DFT results

zinc-blende ZnO by PBE+D4+U → volume 10.9 Å³/atom; vs experiment: ZnO (P63mc): volume 11.90 Å³/atom (293 K, diffraction)
Zr2Ag (I4/mmm), +0.75% biaxial strain in the (001) plane by DFT-PBEsol → lattice constant a 3.242 Å, lattice constant c 11.79 Å, density 7.783 g/cm³, mean distance to the nearest neighbour 2.985 Å, shortest distance from Ag to its first shell of neighbours 2.985 Å, longest distance from Ag to its first shell of neighbours 3.242 Å; vs experiment: unstrained Zr2Ag (MoSi2 type, I4/mmm): a = 3.246, c = 12.004 Å
Hf3ZrN4 (#221) by DFT-PBEsol → longitudinal speed of sound in a polycrystal 6.449 km/s, transverse speed of sound in a polycrystal 3.712 km/s, elastic Debye temperature 544.8 K
zinc-blende AlAs (F-43m), +1.6% uniaxial strain along [001] by r2SCAN+D3(BJ) → energy relative to the unstrained cell 1.429 meV/atom, uniaxial stress, positive in tension 1.346 GPa
zinc-blende AlP by DFT-PBEsol → shear modulus (Hill average) 45.72 GPa, Young's modulus (Hill average) 116.7 GPa, elastic constant C11 127.8 GPa, elastic constant C12 66.37 GPa, elastic constant C44 59.67 GPa, highest zone-centre vibration of the computed cell 433.7 cm⁻¹
TiSiC2 (#160), (0001)-plane biaxial strain: -0.75% by DFT-PBEsol → lattice constant a 3.145 Å, lattice constant c 16.05 Å, density 3.622 g/cm³, mean distance to the nearest neighbour 1.923 Å, shortest distance from C to its first shell of neighbours 1.900 Å, longest distance from C to its first shell of neighbours 2.071 Å
CaCN2 (R-3m), at 20 GPa by HSE06@PBE → computed smallest direct gap 5.344 eV
HfZrNb2N4 (I-4m2) by DFT-r2SCAN → density 9.419 g/cm³, mean distance to the nearest neighbour 2.229 Å, lattice constant a 4.488 Å, lattice constant c 8.955 Å, mean distance from the Nb site to its 6 nearest neighbours 2.244 Å